DFT results

When a free-standing 2D crystal of Sb2Se3 in Pnma (1L nanosheet) is calculated with PBE+D3(BJ), the formation energy is -0.13 eV per atom.
When the (10-10) face of wurtzite GaN (11.0 Å thick layer) is calculated with DFT (PBEsol), the electron affinity is 4.12 eV. Measurements on it find an electron affinity of 4.06 eV ((10-10) face, scanning tunnelling spectroscopy in vacuum).
When a neutral Ni-on-Pt antisite (next to 4 Mn, 4 Ni and 4 Pt) in Mn2Pt3Ni3 in P4mm (32-atom cell, from the pure elements) is calculated with DFT (r2SCAN) (remark: doubtful: it includes the strain energy of another functional's geometry), the formation energy is 0.36 eV.
We ran PET-OMat-S (machine-learned potential) on ordered VCoSn0.25Si0.75 in P-43m and found that its volume is 14.0 Å³ per atom.
When NbSe2 in P63/mmc is calculated with GFN1-xTB (tight binding), the density of states within about 0.4 eV of the Fermi level is 1.067 states/eV per atom.
When the (100) face of BaCa5 in C2/m (9.8 Å thick layer) is calculated with DFT (r2SCAN), the surface energy is 0.46 J/m².
When a neutral Ge-on-As antisite in a sheet of GeAsSe (24-atom cell, from the pure elements) is calculated with DFT (PBEsol) (remark: doubtful: it includes the strain energy of another functional's geometry), the formation energy is 0.94 eV.
When the (11-20) surface of wurtzite CdS in P63mc (6.2 Å film) is calculated with PBE0@PBE, the theoretical band gap is 3.70 eV. Experiment gives bulk CdS (wurtzite, P63mc) a band gap of 2.42 eV (at Γ).
When AgMg in R-3m is calculated with DFT (PBEsol), the lattice constant a is 3.014 Å and the lattice constant c is 13.80 Å.
When neutral Vac_{Mo} (site 5 of 5) in ordered W0.125Mo0.875N in Pmm2 (calculated in a cell of 32 atoms) is calculated with r2SCAN+rVV10, the density of states within about 0.4 eV of the Fermi level is 0.367 states/eV per atom.
When Ag3Au in P6_3/mmc is calculated with DFT (PBEsol), the lattice constant a is 5.736 Å, the lattice constant c is 4.699 Å, the density is 12.91 g/cm³, the mean distance to the nearest neighbour is 2.866 Å and the shortest distance between two atoms is 2.866 Å.
When InGaTe2 in I222 is calculated with PET-MAD-S 1.6 (machine-learned potential), the volume is 31.0 Å³ per atom.
When the (11-20) face of wurtzite Si0.5Ge0.5 (9.9 Å thick hydrogen-passivated film) is calculated with DFT (r2SCAN), the electron affinity is 3.13 eV.
We ran DFT (LDA) on zincblende BP in F-43m and found that its formation energy is -0.48 eV per atom. Experiment gives it a formation enthalpy of -115 kJ/mol, or -0.598 eV per atom (give or take 0.024, from β-rhombohedral boron and white phosphorus, at 298 K, by fluorine combustion calorimetry).
When neutral Li_{i} in ilmenite-type MgMnO3 (calculated in a cell of 40 atoms) is calculated with hybrid DFT (HSE06) (remark: doubtful: the run may have ended in a false, metastable or unconverged electronic or spin state), the theoretical widest gap near the Fermi level is 1.391 eV, the theoretical gap between filled and empty levels is 1.022 eV and the largest spin moment on one atom is 2.970 μB.
When neutral Vac_{Al} (next to 4 N) in Al2AsGa2N3 in Cm (calculated in a cell of 32 atoms) is calculated with DFT (PBE), the mean outward shift of the defect site's first shell of neighbours is 0.458 Å and the largest shift of a host atom is 0.879 Å.